Compound & Symmetry & Case & Theory & Cell volume per atom [Å^3/atom] & experiment \\
\hline
CuInCl$_{4}$ & I$\bar{4}$ & - & LDA & 23.3 & - \\
LaCoP & I41md & - & PET-OMat-S (machine-learned potential) & 18.9 & - \\
ZrAu$_{3}$ & P6$_{3}$/mmc & - & r²SCAN & 18.5 & - \\
Y4N2BrCl5 & Cm & - & HSE & 24.7 & - \\
LaPdGa$_{2}$Si & I4mm & - & LDA & 18.6 & - \\
Zn$_{4}$SSe$_{3}$ & Cm & (001) in-plane biaxial strain of -0.5% & Stillinger-Weber (force field) & 22.0 & - \\
8H-SiC & - & uniaxial strain ε = +1.5% along [0001] & PET-MAD-S 1.6 (machine-learned potential) & 10.5 & unstrained SiC (8-layer polytype, P63mc): volume 10.34 Å³/atom (diffraction) \\
MgZn$_{4}$S$_{3}$Te$_{2}$ & Imm2 & - & GGA-PBEsol & 23.2 & - \\
MgAl$_{2}$O$_{4}$ spinel & Fd$\bar{3}$m & uniaxial strain ε = +2.4% along [111] & MACE-MPA-0 (machine-learned potential) & 9.8 & unstrained MgAl2O4 (Fd-3m): volume 9.45 Å³/atom (diffraction) \\
CsRbGeBr4 & I4mm & -2% biaxial strain in the (110) plane & GGA-PBEsol & 35.7 & - \\
KNaMgTe$_{2}$ & I$\bar{4}$m2 & - & MS2 & 33.8 & - \\
CsK2InCl4 & P2/m & - & LDA & 30.6 & - \\